Simulation summary

GLLB-SC predicts that a 2D sheet of WMoSe4 has a hole mass (harmonic mean over directions) of 0.501 m_e.

PET-MAD-S 1.6 (machine-learned potential) predicts that ScGaN2 (C2/m) (+1% (001) biaxial strain) has an energy relative to the unstrained cell of 2.652 meV/atom and a mean in-plane stress, positive in tension of 3.951 GPa.

SCAN gives SiC (Pm) a calculated band gap of 0.0 eV. Measurements on SiC (hexagonal, P63mc) find a band gap of 3.26 eV.

PBE gives CuAu-ordered GaAlN2 (P-4m2) (-1.5% biaxial strain parallel to (110), zero out-of-plane strain) (remark: without LO-TO splitting) a highest zone-center phonon of 694 cm⁻¹.

PBE+D3(BJ) predicts that InGaSSe (P3m1) (-1.5% (0001) biaxial strain) has a calculated smallest direct gap of 0.978 eV.

HSEsol predicts that Sn2Sb2Se5 (Cm) has a calculated band gap of 0.0 eV.

PBE gives In2AlAs3 (I-4m2) an elastic constant C44 of 37.60 GPa, a Poisson's ratio (Hill average) of 0.271, a Vickers hardness (empirical estimate) of 4.420 GPa, a longitudinal speed of sound in a polycrystal of 4.379 km/s, a transverse speed of sound in a polycrystal of 2.453 km/s and an elastic Debye temperature of 269.7 K.

LDA predicts that MoReS4 (P-6m2) (at 4 gigapascals) has a calculated band gap of 0.0 eV.

PET-MAD-S 1.6 (machine-learned potential) predicts that HfZr5N6 (C2/m) has a bulk modulus of 209 GPa.

revTPSS gives TaMoS2Te2 (P-6m2) (remark: doubtful: it includes the strain energy of another functional's geometry) a formation energy of -0.7 eV per atom.

MEAM (force field) predicts that CrNi3 (R-3m) (-3.6% biaxial strain in the (0001) plane, other dimensions held) has an energy relative to the unstrained cell of 46.27 meV/atom and a mean in-plane stress, positive in tension of -20.59 GPa.

HSE06@PBE predicts that Al2Zr2O7 (C2/m) has a calculated band gap of 5.5 eV.

PBEsol predicts that ZrTiSi2 (Pmn2_1) (ε_[001] = -3%, uniaxial) has a density of states within about 0.2 eV of the Fermi level of 0.278 states/eV per atom, an energy relative to the unstrained cell of 13.49 meV/atom and a uniaxial stress, positive in tension of -8.751 GPa.

LDA predicts that YNiO3 (R-3c) has a magnetic moment of 0.0 μB per atom.

rVV10 predicts that CSi2O6 (C2) has a formation energy of -2.2 eV per atom.

PET-OMAD-S (machine-learned potential) gives InGaN2 (P3m1) a formation energy of -0.2 eV per atom.

r2SCAN gives Cd6SeSTe4 (P3) a calculated smallest direct gap of 0.859 eV.

PBEsol predicts that HfZr2TiO8 (Cmmm) has a calculated band gap of 2.5 eV.

SevenNet-0 (machine-learned potential) predicts that NiCuMg (P3m1) (remark: without LO-TO splitting) has a highest zone-center phonon of 315 cm⁻¹.

PBEsol gives TiTaO4 (R-3m) a density of states within about 0.2 eV of the Fermi level of 0.685 states/eV per atom, a spin polarisation near the Fermi level of 90.42 % and a largest spin moment on one atom of 0.748 μB.

PBE gives WN (P-6m2) (on the lattice of TaN) a bulk modulus of 297 GPa. Experimentally, unstrained WN (P-6m2) has a bulk modulus of 383 GPa.

PBEsol gives CoPd (R-3m) (ε_[0001] = -1%, uniaxial) a lattice constant a of 2.644 Å, a lattice constant c of 12.55 Å, a density of 10.84 g/cm³, a mean distance to the nearest neighbour of 2.590 Å, a shortest distance from Pd to its first shell of neighbours of 2.590 Å and a longest distance from Pd to its first shell of neighbours of 2.644 Å.

PBEsol gives GaAlP2 (P-4m2) a volume of 20 Å³ per atom.

AM05 gives L21 Ru2FeSn a volume of 15 Å³ per atom. When Ru2FeSn (Fm-3m) is measured, the volume is 14.91 Å³/atom (diffraction).

PBEsol predicts that Pb2InSbO6 (P4/mmm) has an electron effective mass of 0.33 electron masses.

SevenNet-0 (machine-learned potential) predicts that Cd3Zn5S5Se3 (Cm) has a formation energy of -0.7 eV per atom.

LAK predicts that SrMgS2 (R-3m) (ε_[11-20] = -1%, uniaxial) has an energy relative to the unstrained cell of 0.613 meV/atom and a uniaxial stress, positive in tension of -0.807 GPa.

PBE predicts that a 2D sheet of BiTaSe4 (uniaxial strain εyy = +0.5%, y in-plane and ⊥ shortest lattice vector) has a density of states within about 0.2 eV of the Fermi level of 0.292 states/eV per atom, an energy relative to the unstrained cell of 0.131 meV/atom and a uniaxial stress, positive in tension of 0.288 N/m.

PBE+D3(BJ) gives a sheet of LuInAsCl (remark: doubtful) an electron affinity of 3.2 eV.

MACE-MPA-0 (machine-learned potential) gives rock-salt VN (Fm-3m) a shear modulus (Hill average) of 94.00 GPa, a Young's modulus (Hill average) of 254.5 GPa, an elastic constant C11 of 496.6 GPa, an elastic constant C12 of 187.4 GPa, an elastic constant C44 of 66.57 GPa and a Poisson's ratio (Hill average) of 0.354. When VN (Fm-3m) is measured, the shear modulus is 142 GPa (NaCl type) and the Young's modulus is 380 GPa (cubic, 298 K). When VN (Fm-3m) is measured, the C12 is 135 GPa (film, line-focus acoustic microscopy) and the Poisson's ratio is 0.256 (film, VRH average of measured elastic constants). When VN (cubic, Fm-3m) is measured, the C11 is 530 GPa (epitaxial single-crystal film on MgO(001), 1.2 um thick, SAW velocity directional variation) and the C44 is 132 GPa (epitaxial single-crystal film on MgO(001), 2.6 um thick, SAW velocity directional variation).

MACE-MPA-0+D3(BJ) (machine-learned potential) gives Ga2TeSe (P-3m1) (ε_[1-100] = -0.75%, uniaxial) an energy relative to the unstrained cell of 0.296 meV/atom and a uniaxial stress, positive in tension of -0.470 GPa.

LDA predicts that Sb2Te3 (R-3m) (-4.5% (0001) biaxial strain) has an energy relative to the unstrained cell of 30.68 meV/atom and a mean in-plane stress, positive in tension of -3.587 GPa.